First-principles data

Within PBEsol0, ordered Si0.5Ge0.5(11-20) surface (No. 187) (9.8 Å film, hydrogen-capped) is found to have a calculated energy band gap of 2.5 eV. When Si0.5Ge0.5 (alloy, amorphous) is measured, the optical gap is 1.43 eV (film, hydrogenated a-Si,Ge:H, about 50 at.% Ge, magnetron sputtered, Tauc plot).
Within RPBE, F replacing N (FN) in rock-salt ZrN (No. 225) (1 in 16) (remark: doubtful: it includes the strain energy of another functional's geometry) is found to have a substitution energy E_sub of 0.3 eV.
Within DFT-PBE, the (11-20) surface of Si3GeSn2 (P3m1) (4.2 Å film, hydrogen-capped) is found to have a surface energy referenced to the bulk and molecular H2 of 0.207 J m-2.
As replacing Te (AsTe) (3-fold site) in SnSb2S2Te2 (No. 160) (1 in 8) was studied in optB88-vdW (remark: doubtful: it includes the strain energy of another functional's geometry), where its substitution energy E_sub equals 0.2 eV.
Within DFT-PBE, Sc4C3N (Pm-3m) is found to have a mean atomic volume of 12 Å³/atom.
Within DFT-PBEsol, IrPd2(010) surface (No. 65) (17.4 Å film) is found to have a work function of 5.5 eV.
Within DFT (r2SCAN), WMo3STe7 (No. 6) is found to have a density of states within about 0.4 eV of the Fermi energy of 0.290 states/eV per atom.
Within r2SCAN+SOC, a 2D sheet of SnPtSe4 (No. 10) (2 layers) is found to have a VBM depth below vacuum of 5.7 eV.
Within DFT-PBEsol, HfGeO4(100) surface (No. 65) (12.9 Å film) is found to have a surface energy per unit area of 1.0 J m-2.
Within PBE+D3(BJ), a neutral O-site vacancy (VO) (site 2 of 3) in MgSn5O6 (No. 8) (36-atom cell, from the pure elements) is found to have a defect formation energy of 4.3 eV.
chalcopyrite AgInS2 (I-42d) was studied in DFT (r2SCAN), where its calculated largest E_g near the Fermi energy equals 0.810 eV and its calculated occupied-unoccupied gap equals 0.810 eV. When it is measured, the band gap is 1.9 eV (chalcopyrite, direct, at unspecified low temperature, electroreflectance).
W4GaS8(001) surface (No. 216) (4.9 Å film) was studied in PET-MAD-S 1.6 (machine-learned potential), where its surface energy per unit area equals 0.5 J m-2.
FeCoNi (P3m1) was studied in EAM (force field), where its G_H equals 55.33 GPa, its aggregate Young's modulus Y (VRH) equals 148.4 GPa, its elastic tensor component C11 equals 273.1 GPa, its elastic tensor component C12 equals 114.2 GPa, its elastic tensor component C13 equals 82.23 GPa and its elastic tensor component C33 equals 297.6 GPa. Experimentally, FeCoNi (alloy, Fm-3m) has a shear modulus of 65 GPa (isotropic average from single-crystal sound velocities). Experimentally, FeCoNi (Fm-3m) has a Young's modulus of 162 GPa (polycrystal).
A 2D sheet of BiSbTe3 (No. 12) (1 layer) was studied in rev-vdW-DF2 (remark: doubtful: it includes the strain energy of another functional's geometry), where its E_form equals -0.1 eV/atom.
Within DFT-PBEsol, Hf replacing Nb (HfNb) in NbNiSi (No. 216) (1 in 8) (remark: doubtful) is found to have a density of states within about 0.4 eV of the Fermi energy of 0.750 states/eV per atom.
Within CHGNet 0.3.0 (machine-learned potential), the (001) surface of ZnWO4 (P2/c) (12.3 Å film) is found to have a surface energy per unit area of 0.8 J m-2.
Au2O3(010) surface (No. 43) (12.8 Å film) was studied in DFT-PBEsol, where its surface energy per unit area equals 1.3 J m-2.
A 2D sheet of VSn2SSe5 (No. 8) (2 layers) was studied in DFT (LDA), where its density of states within about 0.2 eV of the Fermi energy equals 0.298 states/eV per atom.
NaTl-type LiCd(111) surface (No. 227) (15.3 Å film) was studied in rSCAN, where its density of states within about 0.2 eV of the Fermi energy equals 0.440 states/eV per atom.
InGa4P3As2 (No. 8) was studied in DFT-PBE, where its unit cell dimension a equals 6.959 angstrom, its cell parameter along the b axis equals 4.018 angstrom and its unit-cell edge length c equals 16.66 angstrom.
Within rev-vdW-DF2, 4H-SiC is found to have a calculated E_g^dir of 3.373 eV. When SiC (cubic, F-43m) is measured, the smallest direct gap is 6.0 eV (300 K).
The (100) surface of Fe6AlAsN2 (I-42m) (5.2 Å film) was studied in DFT (r2SCAN), where its net magnetic moment μ equals 1.4 μB/atom.
Within r2SCAN+rVV10, MgGe5O6 (No. 25) is found to have a CBM effective mass of 0.45 mₑ.
KHg2(110) surface (No. 74) (4.3 Å film) was studied in DFT (r2SCAN), where its density of states within about 0.2 eV of the Fermi energy equals 0.609 states/eV per atom.